With r2SCAN meta-GGA, we obtain for SnZr4C2Sb in P-6m2, #187 a volume of 18.1 Å³/atom.

With HSE06 hybrid DFT, we obtain for 9R perovskite BaSiO3 a theoretical smallest direct gap of 5.672 eV and a hole mass (harmonic mean over directions) of 1.853 m_e.

With r2SCAN meta-GGA, we obtain for LiAlSe2 in I-42d a theoretical smallest direct gap of 3.518 eV. Experimentally, LiAlSe2 (Pna21) has a band gap of 3.6 eV (powder, optical band gap).

With DD-PBE0, we obtain for Ga2Se2Te in I41md, #109 (+1% (100) biaxial strain) a theoretical smallest direct gap of 2.528 eV.

With PET-OMat-S (machine-learned potential), we obtain for Au6LuY in Pmm2, #25 (+0.75% uniaxial strain parallel to [001]) a volume of 19.8 Å³/atom.

Calculations on Cu2MnMgN in P4/mmm, #123 with HSEsol yield a largest spin moment on one atom of 3.543 μB.

With HSE06 hybrid DFT, we obtain for Mg3TeSe2 in Immm (+2% biaxial strain in the (010) plane) a volume of 22.8 Å³/atom.

With r2SCAN meta-GGA, we obtain for Hg3BeS2Se2 in Cmm2 a density of 7.128 g/cm³, a mean distance to the nearest neighbour of 2.335 Å, a lattice constant a of 8.126 Å, a lattice constant b of 8.267 Å, a lattice constant c of 5.776 Å and a mean distance from the Be site to its 4 nearest neighbours of 2.207 Å.

Calculations on Cu2CdHfSe4 in Aem2 with DFT (PBEsol) yield a formation energy of -0.48 eV/atom.

With HSE06+BSE, we obtain for Sn3P4 in P-43m (-0.8% biaxial strain in the (111) plane) a median energy of the optical transitions of 3.737 eV.

Calculations on SnTi4SiC2 in P-6m2, #187 with r2SCAN+SOC yield a formation energy of -0.86 eV/atom.

With PET-MAD-S 1.6 (machine-learned potential), we obtain for PbAg2SnS4 in Imma a bulk modulus of 49 GPa.

With DFT (PBEsol), we obtain for MoP2 in Cmc21 (+1.5% uniaxial strain along [100]) a volume of 14.5 Å³/atom.

Calculations on SnSe2 in R-3m, #166 with rev-vdW-DF2 yield a volume of 27.0 Å³/atom. In the lab, SnSe2 (P-3m1) shows a volume of 25.73 Å³/atom (diffraction).

Calculations on TaRuMn2O8 in Imm2 with r2SCAN meta-GGA yield a largest spin moment on one atom of 3.690 μB.

Calculations on Cu4Pt5Co in P4/mmm, #123 with PET-OMat-S (machine-learned potential) yield a lowest optical phonon at the zone centre (negative if imaginary) of 38.96 cm⁻¹.

Calculations on AuAgMg2S4 in Cmmm, #65 with MACE-MPA-0 (machine-learned potential) yield a lowest optical phonon at the zone centre (negative if imaginary) of 42.80 cm⁻¹.

Calculations on AgReO4 in I41cd with DFT (PBEsol) (remark: doubtful: two programs disagree under PBEsol) yield a hole mass (harmonic mean over directions) of 3.519 m_e.

Calculations on NbV2CrN4 in C2/m, #12 with BLYP (remark: doubtful: it includes the strain energy of another functional's geometry) yield a formation energy of -0.95 eV/atom.

Calculations on InGaAl8As4P6 in Pm with PET-OMAD-S (machine-learned potential) yield a volume of 21.8 Å³/atom.

With DFT (PBEsol), we obtain for Co3Pd in P-6m2 (no spin) a lattice constant a of 2.543 Å, a lattice constant c of 8.045 Å, a density of 10.44 g/cm³ and a mean distance to the nearest neighbour of 2.412 Å.

Calculations on TiWSi3C5 in P3m1, #156 with r2SCAN meta-GGA yield a formation energy of -0.04 eV/atom.

With HSE06 hybrid DFT, we obtain for ScSeF in P63mc, #186 a mean electron effective mass of 1.37 m_e.

Calculations on Sn2PbMgTe4 in Cmmm, #65 with r2SCAN meta-GGA yield a volume of 31.4 Å³/atom.

With HSE03, we obtain for W2Zr3 in I4/mmm, #139 a density of states within about 0.2 eV of the Fermi level of 1.067 states/eV per atom.

Calculations on NbIr in P4/mmm (-1% uniaxial strain along [001]) with DFT (PBEsol) (remark: doubtful: two programs disagree under PBEsol) yield a refractive index at 589 nm of 4.388 and an extinction coefficient at 589 nm of 3.213.

With r2SCAN meta-GGA, we obtain for HfV3Al2C2 in P3m1 a density of states within about 0.2 eV of the Fermi level of 0.506 states/eV per atom.

With PBEsol+DMFT, we obtain for NiMn2PdPt2Ru2 in C2/m, #12 (lattice fixed to that of Fe2Pt2PdMn2Ni) a largest lasting moment of a d shell in the paramagnet of 3.565 μB and a largest instantaneous moment of a d shell of 3.739 μB.

With DFT (PBEsol), we obtain for ordered Si0.5Ge0.5O2 in I-4, #82 (sheared by +3.6% between the [100] and [001] axes) an energy relative to the unstrained cell of 1.368 meV/atom and a shear stress of 0.785 GPa.

Calculations on Al3Co8Fe4Si in Pm-3m, #221 with PBEsol+DMFT yield a theoretical band gap of 0.00 eV.

Calculations on elpasolite Cs2NaYBr6 in Fm-3m (+0.8% biaxial strain in the (001) plane) with rSCAN yield a mean electron effective mass of 1.36 m_e.

With DFT (PBEsol), we obtain for Mn6O in P-31m, #162 (-2.25% uniaxial strain parallel to [11-20]) a theoretical band gap of 0.00 eV.